Calculated properties

With DFT-PBE, we obtain for AgMnTeO6 (space group C2) a volume per atom of 12.4 Å³ per atom. Calculations on monoclinic MnCoP8 (space group C2) with r²SCAN+rVV10 yield a volume per atom of 14.6 Å³ per atom. Calculations on tetragonal CaAl2ThO6 (space group I-42m) with DFT-r2SCAN yield a volume per atom of 10.4 Å³ per atom. With r²SCAN+D3, we obtain for monoclinic K3Bi3O8 (space group Pm) a volume per atom of 16.4 Å³ per atom. With DFT-r2SCAN, we obtain for orthorhombic NaCr2O4 (space group Cmcm) a volume per atom of 9.6 Å³ per atom. Calculations on MoIrPt (space group Pnma) with DFT-r2SCAN yield a volume per atom of 14.8 Å³ per atom. Calculations on tetragonal SrGeP2 (space group I-4m2) with DFT-r2SCAN yield a volume per atom of 22.6 Å³ per atom. With DFT-r2SCAN, we obtain for monoclinic CaCd(SeO3)2 (space group P21/c) a volume per atom of 15.1 Å³ per atom. Calculations on Li2LuYO4 (space group Pmc21) with DFT-HSE06 yield a volume per atom of 12.0 Å³ per atom. With DFT-r2SCAN, we obtain for tetragonal CoAlSi2 (space group I-4m2) a volume per atom of 14.2 Å³ per atom. Calculations on Sr2Zn2O(BO3)2 (space group P-3) with r²SCAN+rVV10 yield a volume per atom of 13.2 Å³ per atom. Calculations on triclinic Na2BiO2Cl (space group P-1) with HSE06+D3 yield a volume per atom of 17.3 Å³ per atom. With r²SCAN+rVV10, we obtain for triclinic NaCa3ZrSe5 (space group P-1) a volume per atom of 24.5 Å³ per atom. With DFT-r2SCAN, we obtain for rhombohedral LaYN2 (space group R-3m) a volume per atom of 16.6 Å³ per atom. With DFT-r2SCAN, we obtain for orthorhombic LiAgF3 (space group Pca21) a volume per atom of 12.7 Å³ per atom. With r²SCAN+rVV10, we obtain for orthorhombic Rb3AlAs2 (space group Ibam) a volume per atom of 33.6 Å³ per atom. With DFT-r2SCAN, we obtain for orthorhombic KLaRe2O6 (space group Pmma) a volume per atom of 12.5 Å³ per atom. With DFT-PBE, we obtain for cubic Ag2Te (space group Im-3m) a volume per atom of 91.9 Å³ per atom. In the lab, Ag2Te (P21/c) shows a volume of 22.61 Å³/atom (diffraction). Calculations on tetragonal BiCdO2Br (space group I4mm) with r²SCAN+rVV10 yield a volume per atom of 18.8 Å³ per atom. With DFT-PBE, we obtain for TiTaGaC (space group Pnma) a volume per atom of 14.1 Å³ per atom. With r²SCAN+U, we obtain for tetragonal Bi4CuCoO8 (space group P4cc) a volume per atom of 15.3 Å³ per atom. Calculations on hexagonal EuNi2 (space group P63/mmc) with DFT-r2SCAN yield a volume per atom of 15.8 Å³ per atom. With r²SCAN+rVV10, we obtain for hexagonal ordered K0.5Na0.5Se0.5S0.5 (space group P63mc) a volume per atom of 27.9 Å³ per atom. Calculations on trigonal Hg3BeTe2Cl4 (space group P3m1) with r²SCAN+rVV10 yield a volume per atom of 30.1 Å³ per atom.